First-principles data

## monoclinic Cr2Ti2O7 in P21/c
r2SCAN+U results
bulk modulus B: 211 GPa

## rhombohedral Ba3Lu4O9 in R32
r2SCAN results
bulk modulus B: 118 GPa

## LiScO2 in R-3m
r2SCAN results
bulk modulus B: 117 GPa

## cubic TiSb in P213
r2SCAN results
bulk modulus B: 111 GPa

## tetragonal NaHg2InS4 in I-42m
r2SCAN+rVV10 results
bulk modulus B: 49 GPa

## rhombohedral TlDy2InSe4 in R-3m
r2SCAN+rVV10 results
bulk modulus B: 45 GPa

## rhombohedral ScHf3C4 in R-3m
r2SCAN results
bulk modulus B: 218 GPa

## tetragonal Cu4ScIn3Si4S16 in P-4
r2SCAN results
bulk modulus B: 47 GPa

## rhombohedral RuZn2H6 in R-3
r2SCAN results
bulk modulus B: 34 GPa

## KZnN in I4/mmm
r2SCAN+rVV10 results
bulk modulus B: 33 GPa

## hexagonal Zn2Mo3O8 in P63mc
r2SCAN+rVV10 results
bulk modulus B: 198 GPa

## ScZr3Ru4Te4 in P-43m
r2SCAN results
bulk modulus B: 143 GPa

## orthorhombic BaPoO3 in Pnma
r2SCAN results
bulk modulus B: 124 GPa

## Ga14TcSiN16 in Cm
r2SCAN results
bulk modulus B: 192 GPa

## AlB2-type MnB2 in P6/mmm
r2SCAN results
bulk modulus B: 196 GPa
lab value: bulk modulus = 169.9 GPa (powder, X-ray diffraction in a diamond anvil cell)

## tetragonal K2MnAlO4 in I-4
r2SCAN+U results
bulk modulus B: 70 GPa